Cr4CH3 (space group Pm-3m), double counting: fixed, bands: pbesol, kelvin: 600 by PBEsol+DMFT at 600 K with a fixed double counting, paramagnetic => computed paramagnetic-phase band gap from dynamical mean-field theory 0.0 eV, mass renormalisation factor within DMFT 1.84, Sommerfeld coefficient γ per formula unit from DMFT 26.8 mJ/(mol K²), maximum persistent local magnetic moment along one axis in the paramagnetic state (DMFT) 1.23 μB, maximum root-mean-square z component of the instantaneous local moment in DMFT 2.49 μB
Ni₁₈GaO₃₈ (space group R3̄), double counting: following, bands: r2scan, kelvin: 600 by r2SCAN+DMFT at 600 K, paramagnetic => computed paramagnetic-phase band gap from dynamical mean-field theory 0.0 eV, mass renormalisation factor within DMFT 1.08, Sommerfeld coefficient γ per formula unit from DMFT 63.8 mJ/(mol K²), maximum persistent local magnetic moment along one axis in the paramagnetic state (DMFT) 0.06 μB, maximum root-mean-square z component of the instantaneous local moment in DMFT 1.18 μB
Fe₂MoAl (space group Fm3̄m), double counting: fixed, bands: r2scan, kelvin: 600 by r2SCAN+DMFT at 600 K with a fixed double counting, paramagnetic => computed paramagnetic-phase band gap from dynamical mean-field theory 0.0 eV, maximum persistent local magnetic moment along one axis in the paramagnetic state (DMFT) 0.71 μB, maximum root-mean-square z component of the instantaneous local moment in DMFT 1.80 μB
Cr2IrO6 (space group P42/mnm), double counting: fixed, bands: pbesol, kelvin: 600 by PBEsol+DMFT at 600 K with a fixed double counting, paramagnetic => computed paramagnetic-phase band gap from dynamical mean-field theory 0.0 eV, maximum persistent local magnetic moment along one axis in the paramagnetic state (DMFT) 2.60 μB, maximum root-mean-square z component of the instantaneous local moment in DMFT 2.86 μB
CrB₂ (space group Cmmm), double counting: fixed, bands: r2scan, kelvin: 600 by r2SCAN+DMFT at 600 K with a fixed double counting, paramagnetic => computed paramagnetic-phase band gap from dynamical mean-field theory 0.0 eV, maximum persistent local magnetic moment along one axis in the paramagnetic state (DMFT) 1.12 μB, maximum root-mean-square z component of the instantaneous local moment in DMFT 2.17 μB [experiment: CrB2 (P6/mmm): band gap = 0 eV (a metal, no gap)]
Ni₂Pt₃ (space group Immm), double counting: fixed, bands: pbesol, kelvin: 600 by PBEsol+DMFT at 600 K with a fixed double counting, paramagnetic => computed paramagnetic-phase band gap from dynamical mean-field theory 0.0 eV, mass renormalisation factor within DMFT 1.48, Sommerfeld coefficient γ per formula unit from DMFT 37.5 mJ/(mol K²), maximum persistent local magnetic moment along one axis in the paramagnetic state (DMFT) 0.35 μB, maximum root-mean-square z component of the instantaneous local moment in DMFT 1.07 μB
Ti₇CrAl₄N₄ (space group P6₃mc), double counting: following, bands: pbesol, kelvin: 600 by PBEsol+DMFT at 600 K, paramagnetic => computed paramagnetic-phase band gap from dynamical mean-field theory 0.0 eV
FeRu (space group P6₃/mmc), double counting: fixed, bands: r2scan, kelvin: 600 by r2SCAN+DMFT at 600 K with a fixed double counting, paramagnetic => computed paramagnetic-phase band gap from dynamical mean-field theory 0.0 eV, maximum persistent local magnetic moment along one axis in the paramagnetic state (DMFT) 0.60 μB, maximum root-mean-square z component of the instantaneous local moment in DMFT 1.98 μB
Ti₃Cr₃GeSiSb (space group P6̄), double counting: fixed, bands: pbesol, kelvin: 600 by PBEsol+DMFT at 600 K with no U on the anions and a fixed double counting, paramagnetic => computed paramagnetic-phase band gap from dynamical mean-field theory 0.0 eV, mass renormalisation factor within DMFT 2.73, Sommerfeld coefficient γ per formula unit from DMFT 100.2 mJ/(mol K²), maximum persistent local magnetic moment along one axis in the paramagnetic state (DMFT) 1.68 μB, maximum root-mean-square z component of the instantaneous local moment in DMFT 2.62 μB
Sc₂In₃Ti₆S₁₆ (space group R3m), double counting: fixed, bands: pbesol, kelvin: 600 by PBEsol+DMFT at 600 K with a fixed double counting, paramagnetic => computed paramagnetic-phase band gap from dynamical mean-field theory 0.0 eV, mass renormalisation factor within DMFT 1.80, Sommerfeld coefficient γ per formula unit from DMFT 131.2 mJ/(mol K²), maximum persistent local magnetic moment along one axis in the paramagnetic state (DMFT) 0.78 μB, maximum root-mean-square z component of the instantaneous local moment in DMFT 1.62 μB
TiNb3Fe4Al16 (space group P4/mmm), double counting: fixed, bands: pbesol, kelvin: 600 by PBEsol+DMFT at 600 K with a fixed double counting, paramagnetic => computed paramagnetic-phase band gap from dynamical mean-field theory 0.0 eV, mass renormalisation factor within DMFT 1.65, Sommerfeld coefficient γ per formula unit from DMFT 88.8 mJ/(mol K²), maximum persistent local magnetic moment along one axis in the paramagnetic state (DMFT) 0.77 μB, maximum root-mean-square z component of the instantaneous local moment in DMFT 1.77 μB
MnTe (space group F4̄3m), double counting: fixed, bands: pbesol, kelvin: 600 by PBEsol+DMFT at 600 K with a fixed double counting, paramagnetic => computed paramagnetic-phase band gap from dynamical mean-field theory 0.7 eV, maximum persistent local magnetic moment along one axis in the paramagnetic state (DMFT) 4.32 μB, maximum root-mean-square z component of the instantaneous local moment in DMFT 4.38 μB [experiment: MnTe (zincblende, F-43m): band gap = 3.18 eV (film, 10 K)]
Y₄Fe₃CoB₄ (space group Pmm2) by PBEsol+DMFT at 600 K with a fixed double counting, paramagnetic => computed paramagnetic-phase band gap from dynamical mean-field theory 0.0 eV, mass renormalisation factor within DMFT 1.67, Sommerfeld coefficient γ per formula unit from DMFT 42.5 mJ/(mol K²), maximum root-mean-square z component of the instantaneous local moment in DMFT 2.00 μB, maximum persistent local magnetic moment along one axis in the paramagnetic state (DMFT) 0.96 μB
Mg₃MnCoNi (space group F4̄3m), double counting: fixed, bands: r2scan, kelvin: 600 by r2SCAN+DMFT at 600 K with a fixed double counting, paramagnetic => computed paramagnetic-phase band gap from dynamical mean-field theory 0.0 eV, maximum persistent local magnetic moment along one axis in the paramagnetic state (DMFT) 2.88 μB, maximum root-mean-square z component of the instantaneous local moment in DMFT 3.17 μB
YCr₂Si₂ (space group I4/mmm), j: 0.73, double counting: fixed, bands: r2scan, kelvin: 600 by r2SCAN+DMFT at 600 K with J = 0.73 eV and a fixed double counting, paramagnetic => computed paramagnetic-phase band gap from dynamical mean-field theory 0.0 eV, maximum persistent local magnetic moment along one axis in the paramagnetic state (DMFT) 1.68 μB, maximum root-mean-square z component of the instantaneous local moment in DMFT 2.58 μB
hexagonal Cr₅Si₃ (space group P6₃/mcm), double counting: fixed, bands: pbesol, kelvin: 600 by PBEsol+DMFT at 600 K with a fixed double counting, paramagnetic => computed paramagnetic-phase band gap from dynamical mean-field theory 0.0 eV, mass renormalisation factor within DMFT 2.76, Sommerfeld coefficient γ per formula unit from DMFT 79.2 mJ/(mol K²), maximum persistent local magnetic moment along one axis in the paramagnetic state (DMFT) 1.54 μB, maximum root-mean-square z component of the instantaneous local moment in DMFT 2.53 μB [experiment: Cr5Si3 (I4/mcm): band gap = 0 eV (metallic, no gap)]
Co₁₂Pd₄N₃ (space group I4/mmm), double counting: fixed, kelvin: 600 by r2SCAN+DMFT at 600 K with a fixed double counting, paramagnetic => computed paramagnetic-phase band gap from dynamical mean-field theory 0.0 eV
Mn₃Pt (space group P4̄m2), double counting: fixed, kelvin: 600 by PBEsol+DMFT at 600 K with a fixed double counting, paramagnetic => computed paramagnetic-phase band gap from dynamical mean-field theory 0.0 eV, maximum persistent local magnetic moment along one axis in the paramagnetic state (DMFT) 3.70 μB, maximum root-mean-square z component of the instantaneous local moment in DMFT 3.82 μB [experiment: Mn3Pt (cubic L1_2, Pm-3m): band gap = 0 eV (metallic, no gap)]
MnFeCo (space group P3̄m1), double counting: fixed, kelvin: 600 by r2SCAN+DMFT at 600 K with a fixed double counting, paramagnetic => computed paramagnetic-phase band gap from dynamical mean-field theory 0.0 eV, maximum persistent local magnetic moment along one axis in the paramagnetic state (DMFT) 2.56 μB, maximum root-mean-square z component of the instantaneous local moment in DMFT 3.04 μB
CoRu (space group Pmma) by r2SCAN+DMFT at 600 K with a fixed double counting, paramagnetic => computed paramagnetic-phase band gap from dynamical mean-field theory 0.0 eV, mass renormalisation factor within DMFT 1.50, Sommerfeld coefficient γ per formula unit from DMFT 12.9 mJ/(mol K²), maximum root-mean-square z component of the instantaneous local moment in DMFT 1.55 μB, maximum persistent local magnetic moment along one axis in the paramagnetic state (DMFT) 0.40 μB
NbMnP (space group Pnma), double counting: fixed, bands: pbesol, kelvin: 600 by PBEsol+DMFT at 600 K with a fixed double counting, paramagnetic => computed paramagnetic-phase band gap from dynamical mean-field theory 0.0 eV, mass renormalisation factor within DMFT 1.80, Sommerfeld coefficient γ per formula unit from DMFT 19.8 mJ/(mol K²), maximum persistent local magnetic moment along one axis in the paramagnetic state (DMFT) 0.90 μB, maximum root-mean-square z component of the instantaneous local moment in DMFT 2.08 μB
NiPd4Au6 (space group C2/m), double counting: fixed, bands: r2scan, kelvin: 600 by r2SCAN+DMFT at 600 K with a fixed double counting, paramagnetic => computed paramagnetic-phase band gap from dynamical mean-field theory 0.0 eV, maximum persistent local magnetic moment along one axis in the paramagnetic state (DMFT) 0.70 μB, maximum root-mean-square z component of the instantaneous local moment in DMFT 1.02 μB
FeB₃ (space group P2₁/m), double counting: fixed, bands: pbesol, kelvin: 600 by PBEsol+DMFT at 600 K with a fixed double counting, paramagnetic => computed paramagnetic-phase band gap from dynamical mean-field theory 0.0 eV, mass renormalisation factor within DMFT 1.53, Sommerfeld coefficient γ per formula unit from DMFT 5.5 mJ/(mol K²), maximum persistent local magnetic moment along one axis in the paramagnetic state (DMFT) 0.24 μB, maximum root-mean-square z component of the instantaneous local moment in DMFT 1.67 μB
CoPd (space group Cmcm) by r2SCAN+DMFT at 600 K with a fixed double counting, paramagnetic => computed paramagnetic-phase band gap from dynamical mean-field theory 0.0 eV, maximum root-mean-square z component of the instantaneous local moment in DMFT 1.84 μB, maximum persistent local magnetic moment along one axis in the paramagnetic state (DMFT) 1.47 μB [experiment: Pd0.5Co0.5 (alloy): band gap = 0 eV (metallic, no gap)]